First-principles data

Calculations on thallium arsenic selenide (Tl3AsSe3) (R3m) with r²SCAN yield a calculated minimum vertical band gap of 1.005 eV. Experiment gives it a band gap of 1.3 eV.
Calculations on Cd5S2SeTe2 (R3m) (under uniaxial strain of -2.25% in the [0001] direction) with HSE yield a calculated minimum vertical band gap of 0.950 eV.
With GLLB-SC, we obtain for ZnMg2O3 (I4/mmm) ((001) in-plane biaxial strain of +0.75%) a calculated minimum vertical band gap of 5.319 eV.
Calculations on Ga2Al4NP5 (P3m1) with LAK yield a calculated minimum vertical band gap of 0.491 eV.
Calculations on GeSi2N4 (Pm) with PBE0@PBE yield a calculated minimum vertical band gap of 5.914 eV.
With GW (G₀W₀@PBEsol), we obtain for barium metagermanate (BaGeO3) (Amm2) a calculated minimum vertical band gap of 2.822 eV.
With r²SCAN, we obtain for Ge2Si3 (Imm2) a calculated minimum vertical band gap of 0.595 eV.
With rSCAN, we obtain for CsCl-type thallium monoiodide (Pm-3m) a calculated minimum vertical band gap of 2.319 eV. In the lab, TlI (Cmcm) shows a band gap of 2.87 eV (single crystal, 2 K, polarised reflectance).